PBE+D3(BJ) gives BiSbTe3 (C2/m) (remark: doubtful) a N(E) within ~0.2 eV of E_F of 0.035 states/eV per atom.
WC gives ordered YGa1.5Al0.5N3 (Cm, no. 8) an electron effective mass m* of 0.28 m0.
PBE gives YAgOS (I-4m2, no. 119) (at 4 GPa) a volume of 18 Å³/atom.
PBEsol predicts that Cd5HgS3Se3 (Cm, no. 8) (+1% biaxial strain in the (001) plane) has a unit cell dimension a of 15.74 Å, a lattice constant b of 4.268 Å, a length of lattice vector c of 9.934 Å, a calculated density of 5.659 g/cm^3, an average distance from each atom to its closest neighbor of 2.564 Å and a smallest first-neighbour distance of selenium of 2.618 Å.
MACE-MPA-0 (machine-learned potential) predicts that ordered Al0.5Ga0.5N (P3m1, no. 156) has an E_f of -1.0 eV/atom.
PBEsol predicts that hafnium niobium carbide (Hf5NbC4) (P-3m1, no. 164) has a calculated density of 11.81 g/cm^3, an average distance from each atom to its closest neighbor of 2.213 Å, a unit cell dimension a of 3.231 Å, a length of lattice vector c of 16.08 Å and a mean distance between the niobium site and the 6 closest atoms of 2.275 Å.
SevenNet-l3i5 (machine-learned potential) predicts that sodium bismuth zirconium oxide (NaBiZr2O6) (Pmm2, no. 25) has an E_f of -2.5 eV/atom.
r²SCAN predicts that ordered Hg0.5Cd0.5S0.5Te0.5 (P3m1, no. 156) has a lowest ω_opt(Γ) (< 0 if imaginary) of 19.20 cm^-1.
optB88-vdW gives ordered Hf0.5Ti0.5S2 (P-3m1, no. 164) a volume of 21 Å³/atom.
In experiments on Ni (Fm-3m), the ordered moment is 0.6 μB (for Ni, reduced to saturation at 0 K). MS2 gives body-centered cubic Ni a N(E) within ~0.2 eV of E_F of 0.824 states/eV per atom, a mean Fermi speed of 5.187 10⁵ m/s, a spin polarisation near the Fermi level of -56.86 % and a maximum spin magnetic moment on a single atom of 0.669 μ_B.
PBEsol gives TaSb2VO10 (Amm2, no. 38) (+0.75% biaxial strain in the (010) plane) a volume of 16 Å³/atom.
LDA predicts that palladium cobalt silicide (PdCo2Si6) (P-3m1, no. 164) (-3% biaxial strain in the (10-10) plane) has a calculated energy gap of 0.0 eV.